Calculations on NaAgCdSe2 (P3m1) with r2SCAN yield a computed band gap of 0.27 eV.

Calculations on double perovskite Ba<sub>2</sub>MgTeO<sub>6</sub> with HSE06 yield a computed band gap of 3.94 eV.

In the lab, CrSi2 (P6222) shows a bulk modulus of 172 GPa (single crystal). With r2SCAN, we obtain for C40 CrSi<sub>2</sub> a bulk modulus of 216 GPa.

Calculations on NaCl-type DyP with r2SCAN yield a mean linear thermal expansion at 300 K in the full quasi-harmonic approximation by r2SCAN of 9.2 10⁻⁶/K and a share of the positive part of the expansion at 300 K that modes with a negative Grüneisen parameter cancel, by r2SCAN of 0.00 %.

With r2SCAN, we obtain for a Mn<sub>5</sub>Co<sub>3</sub>(001) slab (Cmmm, No. 65) a surface energy of 2.28 J/m2.

Calculations on Rb<sub>2</sub>NaAsF<sub>6</sub> (Fm-3m, No. 225) with r2SCAN yield a density of 3.96 g/cm³, an energy above competing phases of 47 meV/atom and a cohesive energy of 3.76 eV/atom.

Experimentally, Mn2B (phase not stated) has a band gap of 0 eV (a metal, no gap). With r2SCAN, we obtain for tetragonal Mn<sub>2</sub>B (I4/mcm, No. 140) a computed band gap of 0.00 eV.

With r2SCAN, we obtain for TiSnSb (Fddd) a shear modulus of 53 GPa and a Young's modulus of 134 GPa.

With r²SCAN+rVV10, we obtain for a RbH<sub>3</sub>P<sub>2</sub>O<sub>6</sub>(11-1) slab (P-1, No. 2) a surface energy of 0.29 J/m2.

With r²SCAN+DMFT at 600 K with a fixed double counting, paramagnetic, we obtain for V<sub>5</sub>Ge<sub>2</sub>B (I4/mcm, No. 140) a paramagnet's gap by DMFT of 0.0 eV, a mass enhancement by DMFT of 1.22, an electronic heat capacity coefficient γ by DMFT, per formula unit of 13.9 mJ/(mol K²), a largest instantaneous local moment along one axis by DMFT of 1.82 μB and a paramagnet's largest lasting local moment along one axis by DMFT of 0.17 μB.

Calculations on HfCoGa<sub>5</sub> (P4/mmm, No. 123) with r2SCAN yield a density of 8.88 g/cm³, an energy above competing phases of -20 meV/atom, a cohesive energy of 3.96 eV/atom and a states at Fermi level of 0.32 per eV per atom.

With r2SCAN, we obtain for BeGeAsP (Cc, No. 9) a density of 4.19 g/cm³, an energy above competing phases of 3 meV/atom and a cohesive energy of 3.77 eV/atom.

Calculations on ordered CuGaTe<sub>1.5</sub>S<sub>0.5</sub> (C2, No. 5) with the RPA on the bulk modulus (on r²SCAN's orbitals) yield a bulk modulus by the RPA of 65.7 GPa.

Calculations on CaO<sub>3</sub> (P-42<sub>1</sub>m, No. 113) with HSE06 yield a formation energy of -1.27 eV/atom.

With r2SCAN, we obtain for Al2CS (P-4m2) a density of 2.68 g/cm³ and a cohesive energy of 5.11 eV/atom.

Measurements on As2S3 (amorphous) find an optical gap of 2.28 eV (300 K, photon energy where absorption coefficient is 100 cm-1, optical absorption). With HSE06, we obtain for anorpiment (As<sub>2</sub>S<sub>3</sub>) a computed band gap of 2.63 eV.